Task: estimate the r2SCAN result for Ti₆N₅ [C2/m].
Answer: spread of the SC gap Δ(k) over the FS (r2SCAN, incl. any SOC correction) 54 %, r2SCAN London penetration depth λL in the clean limit, including any SOC correction 71 nm, superconducting coherence length in the clean limit 92 nm, electron–phonon coupling constant times mean square phonon energy (r2SCAN, including any spin–orbit correction) 1127 meV² and logarithmic average phonon frequency ω_log in r2SCAN, including any spin-orbit correction 39.5 meV

Q: What does ensemble Monte Carlo (on r²SCAN's valleys corrected by HSE06) give for Ag₂CdSiS₄ [I4̄2m]?
A: The drop in electron drift velocity from its peak to its value at twice the peak field is 27 %, the peak electron drift velocity is 1.76 10⁷ cm/s, the field E at which electron vd reaches 90% of v_max is 53 kV/cm, the electron drift mobility in the field direction from Monte Carlo simulation is 370 cm²/(V s), the electric field at peak electron drift velocity is 69 kV/cm and the average electron energy at 100 kV/cm is 0.636 eV.

Q: What does r2SCAN give for Zn₂GaO₂N [Cmc2₁]?
A: The compression modulus is 164 GPa.

Task: estimate the r2SCAN result for SnV4O12 [C2].
Answer: static dielectric constant ε0 8

Q: What does HSE06 give for orthorhombic ruthenium sesquisilicide?
A: The calculated direct band gap is 1.09 eV and the calculated energy gap including spin-orbit interaction is 1.08 eV.
In experiments on it, the band gap is 0.84 eV (single crystal, photothermal deflection spectroscopy) and the band gap is 1.04 eV (orthorhombic, single crystal, from electrical measurements).

Task: estimate the r2SCAN result for the (221) surface of Y3GaS6 [Cmc21].
Answer: surface energy per unit area 0.6 J/m2

Task: estimate the r2SCAN result for V₃Co₂₀B₆ [Fm3̄m].
Answer: shear modulus G 117 GPa and Young modulus 301 GPa

Q: What does r2SCAN give for Ca9Bi3N2 [P-3m1]?
A: The crystallographic density Dx is 4.64 g/cc, the ΔE vs. competing phases is 35 meV per atom, the E_coh is 3.55 eV atom⁻¹ and the N(EF) is 0.24 per eV per atom.

Q: What does r²SCANh give for Bi2Ti4O11 [C2/c]?
A: The volume per atom is 12 Å³/atom.
Experiment gives it a volume of 12.20 Å³/atom (diffraction).

Q: What does r²SCAN+U give for Ca₄CoO₆ [R3̄c]?
A: The ΔEf is -2.7 eV atom⁻¹.

Q: What does r2SCAN give for Zr₃GeN₂ [P6₃/mmc]?
A: The compression modulus is 193 GPa.

Task: estimate the r²SCAN+rVV10 result for KGdS₂ [R3̄m].
Answer: shear modulus G 31 GPa and Young modulus 76 GPa